First-principles data

In the lab, ZrSiO4 (I41/amd) shows a volume of 10.88 Å³/atom (diffraction).
Q: What does SevenNet-l3i5 (machine-learned potential) give for cubic ZrSiO4 [F-43m, No. 216]?
A: The cell volume per atom is 24 Å3/atom.

In experiments on TaC (Fm-3m), the volume is 11.04 Å³/atom (diffraction).
Q: What does PET-OMat-S (machine-learned potential) give for TaC [P63/mmc]?
A: The cell volume per atom is 13 Å3/atom.

Task: estimate the DFT-r2SCAN result for trigonal Al2GaAsSb2 [P3m1, No. 156].
Answer: cell volume per atom 27 Å3/atom

Q: What does DFT (LDA) give for rhombohedral BiSbSe3 [R3m, No. 160] (biaxially strained by +1% in the (0001) plane)?
A: The cell volume per atom is 27 Å3/atom.

Q: What does revTPSS give for tetragonal ordered SnS0.5Te0.5 [P4/mmm, No. 123]?
A: The cell volume per atom is 28 Å3/atom.

Q: What does GFN1-xTB (tight binding) give for InB5As6 [Amm2] (at 1.5 GPa) (remark: doubtful: it relaxed to a cell whose proportions differ from the given one's by over 8%)?
A: The cell volume per atom is 17 Å3/atom.

Measurements on Gd2O3 (Ia-3) find a volume of 15.80 Å³/atom (293 K, diffraction).
Task: estimate the DFT-PBE result for A-Gd2O3.
Answer: cell volume per atom 14 Å3/atom

Experimentally, PtFe (P4/mmm) has a volume of 13.70 Å³/atom (diffraction).
Q: What does DFT-PBEsol give for L10 PtFe?
A: The cell volume per atom is 13 Å3/atom.

Task: estimate the DFT-r2SCAN result for tetragonal WTeO6 [P4/mmm, No. 123].
Answer: cell volume per atom 13 Å3/atom

Q: What does DFT-PBE give for rhombohedral ScYN2 [R-3m, No. 166]?
A: The cell volume per atom is 13 Å3/atom.

As measured, ZnPd (P4/mmm) has a volume of 14.06 Å³/atom (diffraction).
Q: What does DFT-PBEsol give for B2 ZnPd?
A: The cell volume per atom is 14 Å3/atom.

Q: What does PET-OMat-S (machine-learned potential) give for tetragonal PbSiGe2 [P-4m2, No. 115]?
A: The cell volume per atom is 27 Å3/atom.

As measured, WO3 (P4/nmm) has a volume of 13.83 Å³/atom (diffraction).
Q: What does DFT-PBEsol give for tetragonal WO3 [P4/nmm, No. 129]?
A: The cell volume per atom is 14 Å3/atom.

Experimentally, HfGeO4 (I41/a) at ambient pressure has a volume of 10.34 Å³/atom (diffraction).
Q: What does revTPSS give for HfGeO4 [P-4m2] (at 3 GPa)?
A: The cell volume per atom is 10 Å3/atom.

When unstrained Sb (R-3m) is measured, the volume is 30.20 Å³/atom (diffraction).
Q: What does DFT-PBEsol give for rhombohedral Sb (uniaxial strain ε = +1.5% along [0001])?
A: The cell volume per atom is 30 Å3/atom.

Q: What does DFT (LDA) give for B2 MgLi?
A: The cell volume per atom is 19 Å3/atom.